Crystal, Space group, Case, Theory, Remark, Result, measured
La4Se3S2O2, "Amm2, #38", -, B3LYP, -, calculated Eg^dir 2.285 eV, -
InGaP2, "P3m1, #156", -, GW (G0W0 from PBE), -, calculated Eg^dir 1.383 eV, "InGaP2 (alloy, F-43m): band gap 1.9 eV (295 K)"
Fe3Ni4, "C2/m, #12", -3% biaxial strain in the (100) plane, DFT-PBE, -, lattice parameter a 11.18 Å; lattice parameter b 2.451 Å; c 6.001 Å; calculated density 8.717 g/cm³; mean nearest-neighbor separation 2.445 Å; shortest Fe–neighbor distance in the first coordination shell 2.442 Å, -
MgSiP2, "Pna21, #33", -, DFT (LDA), -, calculated Eg^dir 1.766 eV, "MgSiP2 (chalcopyrite, I-42d): band gap 2.34 eV (UV-vis-NIR transmittance)"
Ge2BiSb3Te8, "Cm, #8", -, HSE06@PBE, "doubtful: the step to a band edge, which was taken from another method's bands, may not hold here", calculated band-gap energy 0.4 eV, -
ZrLi, P4/nmm, -, DFT-r2SCAN, -, E_f 0.1 eV per atom, -
CsCdI2Br, C2, -, DFT-HSE06, doubtful: it includes the strain energy of another functional's geometry, configurational energy (Pmmm ordering taken as zero) 8.511 meV per atom, -
MgZnSSe, Pmm2, +1% uniaxial strain along [001], DFT-PBE, -, electron effective mass m* 0.18 m0, -
hexagonal NbB2, -, +1% uniaxial strain along [1-100], DFT-PBEsol, -, N(E) within ~0.2 eV of EF 0.328 states/eV per atom; average vF 8.264 10⁵ m/s; strain energy 1.588 meV per atom; uniaxial normal stress (compression negative) 5.246 GPa, -
PtNi3, "C2/m, #12", +0.5% uniaxial strain along [001], DFT-PBE, -, cell volume per atom 12 Å3/atom, -
wurtzite AlSb, -, at 0.5 GPa, DFT-PBE, -, elastic stiffness coefficient c33 107.3 GPa; elastic stiffness coefficient c44 22.99 GPa; Hill-averaged Poisson ratio 0.269; longitudinal sound speed in the polycrystalline material 4.657 km s⁻¹; transverse acoustic velocity vT in polycrystalline form 2.619 km s⁻¹; Debye characteristic temperature from elastic data 279.4 K, "AlSb (F-43m) at ambient pressure: Poisson's ratio 0.268 (isotropic average of measured elastic constants), longitudinal speed of sound 4.85 km/s (298 K), transverse speed of sound 2.84 km/s, Debye temperature 292 K"
MgCdCl4, -, 2D sheet, DFT-HSE06, -, EA 3.5 eV, -